{"compound": "ordered Sn0.2Ge0.8", "space_group": "R3m", "system": "biaxially strained by +2.4% in the (010) plane", "method": "SCAN", "E_strained − E_unstrained [meV per atom]": 11.30, "mean in-plane stress σ∥ (positive = tensile) [GPa]": 2.734}
{"compound": "Ga6AlP2As5", "space_group": "R3m", "method": "r²SCAN", "effective mass of electrons [mₑ]": 0.10}
{"compound": "CdSnSe2", "space_group": "P4mm", "method": "LDA", "E_form [eV atom⁻¹]": -0.2}
{"compound": "CrNi3", "space_group": "R-3m", "system": "-3.6% (0001) biaxial strain, out-of-plane dimension fixed", "method": "LDA (VWN)", "density of electronic states g(E) within roughly 0.2 eV on either side of the Fermi level [states/eV per atom]": 1.627, "average vF [10⁵ m/s]": 2.318, "highest spin magnetic moment among all atomic sites [μB]": 0.000}
{"compound": "transjordanite (dinickel phosphide)", "expt.": "volume 11.17 Å³/atom (diffraction)", "method": "GGA-PBE", "mean atomic volume [A^3/atom]": 11}
{"compound": "In2Ga2P3As", "space_group": "Pm", "method": "PBE+D3", "effective mass of electrons [mₑ]": 0.07}
{"compound": "ordered GeS0.5Se0.5", "system": "2D form, biaxial in-plane strain ε = +1.2%", "method": "GGA-PBE", "lowest optical phonon frequency at Γ (imaginary shown as negative) [cm^-1]": 78.26}
{"compound": "Sr2CoVO6", "space_group": "P4/mmm", "system": "under 4 GPa", "method": "GGA-PBEsol", "net magnetic moment μ [μB/atom]": 0.2}
{"compound": "ordered Ge0.125Si0.875", "space_group": "Pm", "method": "GGA-PBEsol", "theoretical electronic band gap [eV]": 0.2}
{"compound": "ordered Mg0.6Zn0.4Se", "space_group": "Immm", "method": "GGA-PBEsol", "remark": "without LO-TO splitting", "maximum zone-center phonon frequency (no LO-TO splitting) [cm^-1]": 268}
{"compound": "Ge2SiN4", "space_group": "Cc", "system": "[100]–[010] shear strain: +2.4%", "method": "GGA-PBEsol", "effective mass of electrons [mₑ]": 0.29}
{"compound": "zincblende beryllium selenide", "system": "-2.4% [111] uniaxial strain", "expt.": "unstrained BeSe (sphalerite, F-43m): a = 5.139 Å (298 K), density 4.315 g/cm³", "method": "GGA-PBEsol", "lattice parameter a [Å]": 5.104, "density [g cm⁻³]": 4.398, "mean nearest-neighbour (NN) spacing [Å]": 2.190, "d_min(Se–first shell) [Å]": 2.190, "maximum distance from Se to its first-shell neighbors [Å]": 2.217, "average lateral strain [%]": 0.443}
{"compound": "ordered Mg2Si0.5Ge0.5", "space_group": "P4/mmm", "method": "GGA-PBEsol", "elastic stiffness coefficient c44 [GPa]": 43.43, "Hill-averaged Poisson ratio": 0.186, "longitudinal wave velocity of the polycrystalline aggregate [km/s]": 6.627, "isotropic aggregate VS [km/s]": 4.117, "θD^el [K]": 487.8}
{"compound": "Pt", "space_group": "Fm-3m", "expt.": "volume 15.09 Å³/atom (diffraction)", "method": "LAK", "mean atomic volume [A^3/atom]": 16}
{"compound": "MoReS4", "space_group": "P-6m2", "system": "with the lattice vectors of MoReSe4", "method": "LAK", "density of electronic states g(E) within roughly 0.2 eV on either side of the Fermi level [states/eV per atom]": 0.405}
{"compound": "In3GaP2As2", "space_group": "P-4m2", "system": "[100]–[001] shear strain: +3%", "method": "HSE06", "remark": "doubtful: the step to a band edge, which was taken from another method's bands, may not hold here", "theoretical Eg^dir [eV]": 0.497}
{"compound": "Mo3Re7", "space_group": "P3m1", "method": "GGA-PBEsol", "mean atomic volume [A^3/atom]": 15}
{"compound": "Na2LiTlF6", "space_group": "Fm-3m", "method": "GGA-PBE", "mean atomic volume [A^3/atom]": 14}
{"compound": "rock-salt TlCl", "space_group": "Fm-3m", "expt.": "TlCl (cubic, Pm-3m): band gap 3.2 eV", "method": "HSE06@PBE", "theoretical electronic band gap [eV]": 2.9}
{"compound": "Na6O2BrI", "space_group": "P4/mmm", "method": "GGA-PBEsol", "harmonic mean of the directional hole effective masses [mₑ]": 1.274}
{"compound": "antiperovskite Fe3PdN", "system": "with the lattice vectors of Fe3NiN", "method": "GGA-PBE", "net magnetic moment μ [μB/atom]": 1.6}
{"compound": "Li2TaNbO6", "space_group": "R-3", "system": "biaxially strained by +1.5% in the (0001) plane", "method": "SevenNet-l3i5 (machine-learned potential)", "E_strained − E_unstrained [meV per atom]": 3.419, "mean in-plane stress σ∥ (positive = tensile) [GPa]": 3.254}
{"compound": "Sc2AlGaN4", "space_group": "P-1", "system": "P-1-ordered, unlike-pair fraction 80%", "method": "PBE0", "remark": "doubtful: it includes the strain energy of another functional's geometry", "ΔE relative to the Cm configuration [meV per atom]": 2.874}
{"compound": "Li2TaPO6", "space_group": "P4/m", "method": "MACE-MPA-0+D3(BJ) (machine-learned potential)", "lowest optical phonon frequency at Γ (imaginary shown as negative) [cm^-1]": -506.8}
{"compound": "B1 scandium antimonide", "method": "LDA", "N(EF) [states/eV per atom]": 0.176, "average vF [10⁵ m/s]": 6.978, "polycrystalline shear modulus in the Voigt-Reuss-Hill approximation [GPa]": 40.51, "Hill-averaged Young's modulus [GPa]": 103.6, "elastic stiffness coefficient c11 [GPa]": 185.9, "elastic stiffness coefficient c12 [GPa]": 24.16}
{"compound": "ScPb2NbO6", "space_group": "Pmm2", "system": "-4.5% biaxial strain in the (010) plane", "method": "GGA-PBE", "remark": "doubtful", "effective mass of electrons [mₑ]": 0.93}
{"compound": "Sb2Se2Te", "system": "2D form", "method": "GGA-PBEsol", "theoretical electronic band gap [eV]": 0.7}
{"compound": "AlGa3SbP3", "space_group": "R3m", "system": "with the lattice vectors of AlGa3AsP3", "method": "GGA-PBE", "effective mass of electrons [mₑ]": 0.17}
{"compound": "LiCoSi2O6", "space_group": "Cc", "method": "r²SCAN", "net magnetic moment μ [μB/atom]": 0.4}
{"compound": "La2Ti2O5Te", "space_group": "P4/mmm", "method": "GGA-PBEsol", "density [g cm⁻³]": 6.304, "mean nearest-neighbour (NN) spacing [Å]": 2.204, "lattice parameter a [Å]": 4.077, "lattice parameter c [Å]": 9.211, "⟨d⟩ from the Te site to its 2 NNs [Å]": 2.768}
{"compound": "Ta (tantalum metal)", "space_group": "Im-3m", "expt.": "volume 18.01 Å³/atom (diffraction)", "method": "revTPSS", "mean atomic volume [A^3/atom]": 18}
{"compound": "YLuO3", "space_group": "R32", "system": "biaxially strained by -2% in the (11-20) plane", "method": "GGA-PBE", "lattice parameter a [Å]": 5.684, "lattice parameter c [Å]": 14.80, "density [g cm⁻³]": 7.370, "mean nearest-neighbour (NN) spacing [Å]": 2.202, "d_min(O–first shell) [Å]": 2.193, "maximum distance from O to its first-shell neighbors [Å]": 2.366}